Computed values

compound, symmetry, system, experiment, theory, remark, calculated band gap [eV]
VTe2, "Pnnm, orthorhombic", -, -, HSE06, not the ground state, 0.00
Ag4In3, "I4/mmm, tetragonal", -, -, PBEsol, -, 0.00
MnAl, "Pm-3m, cubic", "(001) biaxial strain, ε = +1.6%", -, PBEsol, -, 0.00
Ag2Al, "Pmmn, orthorhombic", -, -, HSE06, -, 0.00
CsNaO2, "C2/c, monoclinic", -, -, LAK, -, 2.44
La2PdCdSb2O2, "P-4m2, tetragonal", lattice fixed to that of La2PdZnSb2O2, -, r2SCAN, -, 0.00
HfSiC2, "P6_3mc, hexagonal", -, -, B3LYP, -, 2.30
CI4, "I-42m, tetragonal", -, -, r²SCAN+D4, -, 1.36
Co4P4Se3S, "R3, rhombohedral", "(11-20) biaxial strain, ε = +3%", -, HSE06, -, 1.44
double perovskite Ba2MnMoO6, -, -, -, r2SCAN, -, 0.26
BaMn2PSb, I4mm, spins alternating (100) planes, -, PBEsol, -, 0.00
VZnGa2, "I-4m2, tetragonal", -1.2% uniaxial deformation along [001], -, r2SCAN, -, 0.00
WTi2SiC4, P3m1, -, -, HSE12s, -, 0.00
LiAlSe2, "R3m, rhombohedral", -, "LiAlSe2 (Pna21): band gap 3.6 eV (powder, optical band gap)", HSE06, -, 1.73
Ca2MnO3, "Immm, orthorhombic", -, -, WC, -, 1.51
Cu2CdSiTe4, "Ama2, orthorhombic", -, -, mBJ, -, 0.76